Q: What does HSE06 give for In3AlGaPAs4 (space group C2, No. 5) (under biaxial strain of -4.5% in the (100) plane)?
A: The unit cell dimension a is 6.138 Å, the lattice parameter b is 28.19 Å, the unit-cell parameter c is 5.600 Å, the D_calc is 5.290 g/cm^3, the mean nearest-neighbour distance is 2.479 Å and the shortest In–neighbor distance in the first coordination shell is 2.521 Å.

Q: What does r²SCAN give for AgPtAu6 (space group I4/mmm, No. 139) (under biaxial strain of +2.25% in the (110) plane)?
A: The volume per atom is 17.4 Å³/atom.

Q: What does SevenNet-l3i5 (machine-learned potential) give for Ni3GeS4 (space group Pmm2, No. 25)?
A: The frequency of the lowest Γ-point optical mode (negative values denote imaginary frequencies) is 55.68 1/cm.

Q: What does MACE-MPA-0 (machine-learned potential) give for SrMgS2 (space group Pmmn, No. 59)?
A: The Hill-averaged shear modulus GH is 27.38 GPa, the Young's modulus (Voigt–Reuss–Hill average) is 69.93 GPa, the Poisson's ratio νH in the Hill approximation is 0.277, the longitudinal wave velocity of the polycrystalline aggregate is 5.353 km/s, the speed of sound (shear waves, polycrystal) is 2.972 km/s and the Debye temperature ΘD from the average sound velocity is 343.7 K.

Task: estimate the PBEsol result for TaVMo (space group Imma).
Answer: calculated VBM–CBM gap 0.00 eV

Task: estimate the HSE06 result for fergusonite yttrium niobate (space group C2/c, No. 15) (strained +1.12% in shear between [100] and [010]).
Answer: mean nearest-neighbour distance 1.942 Å, shortest O–neighbor distance in the first coordination shell 1.841 Å and maximum first-shell bond length around oxygen 1.912 Å

Q: What does PBEsol give for Hf4RhCu (space group Cmmm, No. 65)?
A: The near-Fermi-level density of states (DOS, window half-width ≈ 0.2 eV) is 0.540 states/eV per atom.

Q: What does r2SCAN+SOC give for YPb2 (space group I41/amd, No. 141)?
A: The volume per atom is 31.0 Å³/atom.
In the lab, YPb2 (Cmcm) shows a volume of 27.77 Å³/atom (diffraction).